[GFN1-xTB (tight binding)] Ge₃Si (P3m1), uniaxial [0001] strain of -0.5%: calculated energy band gap = 0.15 eV
[PBE] SnHfSO (P3m1): DOS within ~0.2 eV of E_F = 0.693 states/eV per atom, average Fermi velocity = 3.470 10⁵ m/s
[PET-OMat-S (machine-learned potential)] Sr2CuO3 (Immm), -0.8% biaxial strain in the (001) plane: cell volume per atom = 14.7 A^3/atom; vs experiment: unstrained Sr2CuO3 (Immm): volume = 14.54 Å³/atom (diffraction)
[r2SCAN] InAl₅P₆ (P31m): elastic stiffness c13 = 42.76 GPa, elastic stiffness c33 = 178.6 GPa, elastic stiffness c44 = 38.65 GPa, Poisson's ratio (Voigt–Reuss–Hill average) = 0.270, Vickers hardness H_V from an empirical formula = 7.107 GPa, polycrystalline longitudinal sound velocity = 7.265 km s⁻¹
[PBE+SOC] TaTiHfN₃ (P3m1): calculated energy band gap = 0.00 eV
[HSE06] TiZnBr₆ (R3̄): calculated minimum direct band gap = 2.207 eV
[PBE] GaZnFeCr (P4mm): formation energy per atom = 0.10 eV atom⁻¹
[PBEsol] MgTe₂ (R3̄m): ρ = 4.789 g/cm³, avg. NN distance r_NN = 2.835 Å, a-axis length = 4.503 Å, c = 16.56 Å, mean first-shell distance at the Te site = 2.784 Å
[PET-OMat-S (machine-learned potential)] CoNi3Si8 (Pm-3m), -0.5% biaxial strain in the (111) plane: E_strained − E_unstrained = 0.422 meV/atom, average in-plane stress (tensile positive) = -1.093 GPa
[MACE-MPA-0 (machine-learned potential)] MnP-type FeP: formation energy per atom = -0.63 eV atom⁻¹; vs experiment: formation enthalpy = -126 kJ/mol, or -0.653 eV/atom (298 K)
[r2SCAN+D3(BJ)] double perovskite TiCa₂SiO₆, (001) in-plane biaxial strain of +3% (remark: doubtful): hole conductivity effective mass (directional harmonic mean) = 1.101 m0
[LDA] YRbOTe (Pmm2): calculated energy band gap = 0.00 eV
[PET-OMAD-S (machine-learned potential)] MgSiSb2 (Pna21): cell volume per atom = 29.9 A^3/atom
[SCAN] Al₃PAs₂ (I4̄m2), uniaxial [001] strain of +1.2%: E_strained − E_unstrained = 0.856 meV/atom, uniaxial stress (tension positive) = 1.050 GPa
[r2SCAN] SnTiS₄, atomically thin sheet: lowest zone-center optical phonon frequency (negative if imaginary) = -115.2 cm^-1
[LDA] ReLi2Cl6 (R-3) (remark: not the ground state): hole conductivity effective mass (directional harmonic mean) = 2.058 m0, maximum local spin moment = 2.225 μ_B
[GW (G0W0@PBE)] 3C-SiC, (001) in-plane biaxial strain of -2%: calculated minimum direct band gap = 5.596 eV; vs experiment: unstrained SiC (3C, F-43m): smallest direct gap = 6.0 eV (298 K)
[PBE] AlN, uniaxial [0001] strain of +1%: m_e* = 0.29 m0
[AM05] diamond (C), (001) in-plane biaxial strain of +3.6%: calculated energy band gap = 2.83 eV; vs experiment: unstrained C (diamond, Fd-3m): band gap = 5.4 eV (300 K)
[PBEsol] TiHfPb₂O₆ (Amm2): hole conductivity effective mass (directional harmonic mean) = 0.510 m0
[LDA] Mn₂SiO₄ (I4̄2m) (remark: not the ground state): hole conductivity effective mass (directional harmonic mean) = 1.982 m0, maximum local spin moment = 4.383 μ_B; vs experiment: Mn2SiO4 (tephroite, Pnma): ordered moment = 2.56 μB (single crystal, for Mn, 20 K, M1 site, antiferromagnetic component, in applied magnetic field, polarized neutron diffraction)
[Tersoff (force field)] SiGe (P3̄m1), (0001) in-plane biaxial strain of +1.2% (remark: without LO-TO splitting): highest phonon wavenumber at q = 0 (without LO–TO splitting) = 509 cm^-1; vs experiment: Si0.5Ge0.5 (diamond-type random alloy, Fd-3m): highest zone-centre phonon = 490 cm⁻¹ (film, 300 K, Raman scattering)
[PBEsol+D3] NaLuS2 (R-3m), +1.2% shear strain between [1-100] and [11-20]: lowest zone-center optical phonon frequency (negative if imaginary) = 141.2 cm^-1
[PET-MAD-S 1.6 (machine-learned potential)] HfTiV2Si4 (Pmmm): Voigt–Reuss–Hill shear modulus = 41.55 GPa, Hill-averaged Young's modulus = 113.2 GPa
[r2SCAN] NaRbH₂O₂ (Pm), (001) in-plane biaxial strain of +2%: E_strained − E_unstrained = 1.729 meV/atom, average in-plane stress (tensile positive) = 0.830 GPa
[r2SCAN] FeB-type PtY, uniaxial [001] strain of -2.4%: d_max from Pt to its first coordination shell = 3.012 Å, mean transverse normal strain = 0.939 %
[PBEsol] Cu₂HOI (Pnma), under an applied pressure of 16 GPa: ρ = 7.493 g/cm³, avg. NN distance r_NN = 1.723 Å, shortest O–neighbor distance in the first coordination shell = 0.999 Å, d_max from O to its first coordination shell = 0.999 Å, volume strain ε_V = -30.01 %
[PBEsol] SnPb (R3̄m): DOS within ~0.2 eV of E_F = 0.519 states/eV per atom, average Fermi velocity = 13.26 10⁵ m/s
[vdW-DF2] In4AlP3Sb2 (R3m): cell volume per atom = 31.9 A^3/atom
[Stillinger-Weber (force field)] Zn₃HgSe₄ (P3m1): lowest zone-center optical phonon frequency (negative if imaginary) = 39.03 cm^-1
[PBE] NiFe₂ (P3̄m1), (101̄0) in-plane biaxial strain of +1.5%: total magnetic moment per atom = 1.89 μB per atom
[PBEsol+U] Ti₂SrBaO₆ (P4/mmm), under an applied pressure of 3 GPa (remark: doubtful): hole conductivity effective mass (directional harmonic mean) = 1.095 m0